Computed values

Task: estimate the PBE result for neutral V_Sc (site 2 of 3) in N₄PSc₅ (space group R-3m) (simulation box of 30 atoms).
Answer: mean density of states in a window of roughly ±0.4 eV centred on EF 0.099 states/eV per atom

Q: What does PET-OMat-S (machine-learned potential) give for MoGaAs (space group I4mm)?
A: The arithmetic mean of the Voigt and Reuss shear moduli is 121.2 GPa, the aggregate Young's modulus Y (VRH) is 283.5 GPa, the elastic tensor component C11 is 301.2 GPa, the elastic tensor component C12 is 100.3 GPa, the elastic tensor component C13 is 57.65 GPa and the elastic tensor component C33 is 262.8 GPa.

Task: estimate the PET-MAD-S 1.6 (machine-learned potential) result for Hf₂Nb₃WN₆ (hafnium niobium tungsten nitride) (space group P3m1).
Answer: elastic tensor component C44 161.4 GPa

Q: What does PET-OMat-S (machine-learned potential) give for MgMn6AlGa2As3 (space group P-6m2)?
A: The elastic Debye temperature θD is 442.5 K.

Q: What does r2SCAN give for a (100)-oriented surface of HfSnO₄ (hafnium tin oxide) (space group P2₁/m) (11.3 Å thick layer)?
A: The mean NN distance is 1.985 Å, the film thickness t from the outermost nuclear positions is 12.56 Å and the shortest interatomic distance is 1.870 Å.

Task: estimate the SevenNet-0 (machine-learned potential) result for hexagonal PbPt.
Answer: V/N 23.1 Å3/atom
In experiments on it, the volume is 21.49 Å³/atom (diffraction).

Task: estimate the revPBE+D3(BJ) result for a (11-20)-oriented surface of GaAlO₃ (gallium aluminum oxide) (space group R-3) (4.9 Å thick layer).
Answer: calculated smallest direct gap 2.013 eV
In the lab, GaAlO3 (alloy, R-3c) shows a band gap of 6.45 eV (film, XPS energy-loss onset).

Task: estimate the vdW-DF-cx result for Na₂CuTiS₄ (sodium copper titanium sulfide) (space group P-6m2).
Answer: mean density of states in a window of roughly ±0.4 eV centred on EF 0.548 states/eV per atom

Q: What does LDA give for neutral V_Ti (site 3 of 4) in Ti₈N₅ (titanium nitride) (space group P-4m2) (supercell of 26 atoms, under titanium-rich conditions) (remark: doubtful: it includes the strain energy of another functional's geometry)?
A: The E_f is 5.19 eV.

Task: estimate the PBE+D3(BJ) result for a neutral Mo vacancy in MoNbS2Se2 (space group P3m1) (24-atom cell).
Answer: average outward movement of the atoms coordinating the defect site 0.028 Å and largest displacement magnitude among host-lattice atoms 0.441 Å

Q: What does PBEsol+D3(BJ) give for neutral V_Zn (site 3 of 3) in CdZn₅O₆ (cadmium zinc oxide) (space group R3) (24-atom simulation cell, with respect to the elemental phases)?
A: The E_f is 6.10 eV.

Q: What does EAM (force field) give for CoCuAl intermetallic (space group F-43m)?
A: The V/N is 15.3 Å3/atom.